First-principles data

ThCO in C2/m | r2SCAN+D4 | cell volume per atom 15 Å³ per atom
La2O2BrCl in P4mm | a learned potential, on slabs that it relaxed and DFT didn't | Wulff-averaged surface energy from slabs optimized by a machine learning interatomic potential without DFT relaxation 0.57 J/m^2 | percentage area of the dominant form in the equilibrium habit, from slabs optimised with a machine-learned interatomic potential and not DFT 55 % | flatness of the equilibrium crystal shape from slabs relaxed with a machine-learning potential rather than DFT 3.02 | equilibrium morphology elongation (slabs optimised with an ML potential, not with DFT) 1 | Wulff shape sphericity (MLIP-relaxed slabs, no DFT relaxation) 0.76
Ca5Pd2Si in I4/mcm | r2SCAN | enthalpy of formation -0.6 eV atom⁻¹
NaRu2As2 in I4/mmm | r2SCAN+rVV10 | net magnetic moment μ 0.0 μB per atom
Ta2Os(001) in P4/nmm | r2SCAN | E_surf 2.4 J/m^2
EuCo2GeSi in I4mm | r2SCAN | enthalpy of formation -0.5 eV atom⁻¹
CdBr2 in P-3m1 | G0W0 from r2SCAN | calculated Eg (G0W0) 4.87 eV [measured: CdBr2 (R-3m): optical gap 4.96 eV (lowest exciton absorption band)]
GaAs doped to 10^16.4 cm⁻³ with beryllium, grown at 600 °C in 10^−1 bar of hydrogen with the anion chemical potential a fraction 0.2 of the way from the anion-poor to the anion-rich limit, and subsequently annealed at 400 °C | VASP (PBEsol with hybrid band edges) | log₁₀ of the hole density in cm⁻³ 16.39 | acceptor ionization energy 0.0202 eV | base-10 logarithm of the equilibrium solubility in cm⁻³ 19.02 | chemical potential excess over saturation -0.910 eV
Ti2In2N(0001) in P-3m1 | r2SCAN+rVV10 | work function 4.2 eV
Th2CN in I41/amd | PBE | ρ 11.08 g/cc | ΔE vs. competing phases -6 meV atom⁻¹ | cohesive energy (E_coh) 7.36 eV atom⁻¹ | total DOS at the Fermi energy 0.40 per eV per atom
SnS, doped with 10^18 cm⁻³ Na, grown at 400 °C with anion share 1 | Our DFT code (r2SCAN) (remark: an upper limit) | log10 of the compensating charge concentration in cm⁻³ 12
LiNiF4 in C2/m | r2SCAN | ρ 3.90 g/cc | ΔE vs. competing phases 3 meV atom⁻¹ | cohesive energy (E_coh) 4.02 eV atom⁻¹